Calculated properties

Q: What does DFT-PBEsol give for NiSi2 (space group Fm-3m) (+1% uniaxial strain along [110])?
A: The volume is 13.1 Å^3/atom.
When unstrained NiSi2 (Fm-3m) is measured, the volume is 13.17 Å³/atom (diffraction).

Q: What does DFT-r2SCAN give for CuZn2Al (space group Pmm2, No. 25)?
A: The electron-phonon coupling strength λ is 0.274 and the 300 K electron mean free path is 18.68 nm.

Q: What does DFT-PBEsol give for TaWV2Ge2 (space group P4mm, No. 99)?
A: The formation enthalpy is -0.21 eV/atom.

Task: estimate the DFT-r2SCAN result for BeCd2ZnTe4 (space group R3m, No. 160) (+1% isotropic strain within the (0001) plane).
Answer: lowest optical-branch frequency at the BZ center (negative for an imaginary mode) 27.14 cm^-1

Task: estimate the PET-OMAD-S (machine-learned potential) result for Ba2Sr3Pt (space group C2/m).
Answer: volume 47.2 Å^3/atom

Q: What does G0W0+BSE give for CsHO (space group Cmc21, No. 36) (+3% isotropic strain within the (001) plane)?
A: The binding energy of the first direct exciton is 0.699 eV and the refractive index at 589 nm including excitonic effects is 1.759.

Q: What does DD-r²SCANH give for zircon lutetium orthovanadate?
A: The computed Eg (direct) is 5.429 eV.
When LuVO4 (I41/amd) is measured, the band gap is 3.8 eV (single crystal).

Task: estimate the DFT-HSE06 result for Pb4Cd2Se3Te3 (space group Cm, No. 8).
Answer: computed Eg (direct) 1.222 eV and direction-averaged hole mass mh (harmonic mean) 0.203 m_e

Q: What does DFT-PBEsol give for YCd2SbO6 (space group R3, No. 146)?
A: The stiffness matrix element C13 is 108.0 GPa, the stiffness matrix element C33 is 184.9 GPa, the stiffness matrix element C44 is 70.37 GPa, the Poisson's ratio (Voigt–Reuss–Hill average) is 0.315, the longitudinal acoustic velocity (polycrystalline average) is 5.987 km/s and the polycrystalline shear wave velocity is 3.109 km/s.

Task: estimate the DFT-r2SCAN result for NaBaSF (space group P4/nmm) (+3.6% uniaxial strain along [001]).
Answer: computed E_gap 3.81 eV

Q: What does DFT-r2SCAN give for delafossite CuGaO2 (space group R-3m) (at 10 GPa) (remark: without LO-TO splitting)?
A: The ω_max(Γ) is 773 cm^-1.
In experiments on CuGaO2 (rhombohedral delafossite, R-3m) at ambient pressure, the highest zone-centre phonon is 729 cm⁻¹ (Raman spectroscopy).

Q: What does r²SCAN+D3(BJ) give for InGa3Te3S (space group P3m1) (+2% biaxial strain in the (0001) plane)?
A: The lowest optical-branch frequency at the BZ center (negative for an imaginary mode) is 17.67 cm^-1.

Task: estimate the optPBE-vdW result for ScMnRh2 (space group P4/mmm).
Answer: volume 15.4 Å^3/atom

Task: estimate the r²SCAN+rVV10 result for MnGe2I6 (space group C2/m, No. 12).
Answer: magnetic moment 0.56 μB per atom

Task: estimate the PET-OMat-S (machine-learned potential) result for Ti4Bi2Sb5As (space group Amm2, No. 38) (-2.4% isotropic strain within the (010) plane).
Answer: strain energy per atom 15.32 meV/atom and mean in-plane stress σ∥ (positive = tensile) -4.707 GPa

Q: What does r²SCAN+D3(BJ) give for Bi3InS6 (space group R3m, No. 160) ((0001) plane strained biaxially by +4.5%, remaining dimensions unchanged)?
A: The lowest optical-branch frequency at the BZ center (negative for an imaginary mode) is 11.17 cm^-1.